r2SCAN+U run on NiAsO₃ (space group R-3, No. 148) finished: computed smallest direct band-gap energy E_g,dir = 2.18 eV
HSE06 run on RuSr₃LiO₆ (space group R-3c, No. 167) finished: computed smallest direct band-gap energy E_g,dir = 2.93 eV, computed band gap with SOC = 2.85 eV
HSE06 run on InY₃O₆ (space group Ia-3, No. 206) finished: computed smallest direct band-gap energy E_g,dir = 4.09 eV, ρ = 5.50 g/cc, E_compound − E_competing phases = 28 meV per atom; vs measured: Y1.5In0.5O3 (alloy, Ia-3): band gap 4.7 eV (film, UV-vis transmission)
HSE06 run on SnHgBaS₄ (space group Ama2, No. 40) finished: computed smallest direct band-gap energy E_g,dir = 2.94 eV, computed band gap with SOC = 2.91 eV; vs measured: band gap 2.77 eV (powder)
HSE06 run on SrNd2BeO5 (space group Pna21) (remark: 4f levels left out) finished: computed smallest direct band-gap energy E_g,dir = 5.39 eV
r2SCANh run on KCu3S2 (space group C2/m) finished: computed smallest direct band-gap energy E_g,dir = 1.50 eV, ρ = 4.55 g/cc, E_compound − E_competing phases = 24 meV per atom; vs measured: band gap 1.46 eV (powder, UV-vis absorption), density 4.46 g/cm³ (CsAg3S2 type, X-ray density, X-ray diffraction)
HSE06 run on Be2SnSiP4 (space group I-4) finished: computed smallest direct band-gap energy E_g,dir = 1.90 eV, computed band gap with SOC = 1.59 eV
HSE06 run on InNb3O9 (space group Cc) finished: computed smallest direct band-gap energy E_g,dir = 3.80 eV
HSE06 run on ordered Mg₀.₇₅Zn₀.₂₅Te (space group I-42m, No. 121) finished: computed smallest direct band-gap energy E_g,dir = 3.00 eV
HSE06 run on Al₃LuSiC₄ (space group P3m1, No. 156) finished: computed smallest direct band-gap energy E_g,dir = 2.41 eV, computed band gap with SOC = 1.34 eV, ρ = 5.24 g/cc, E_compound − E_competing phases = 77 meV per atom
HSE06 run on Lu₆Ba₄O₁₃ (space group Iba2, No. 45) finished: computed smallest direct band-gap energy E_g,dir = 3.79 eV
r2SCAN run on CaF2 (space group Pnma) finished: computed smallest direct band-gap energy E_g,dir = 8.73 eV; vs measured: CaF2 (fluorite, Fm-3m): smallest direct gap 11.7 eV (single crystal, Γ15-Γ1 interband transition, above exciton peak, reflection spectra)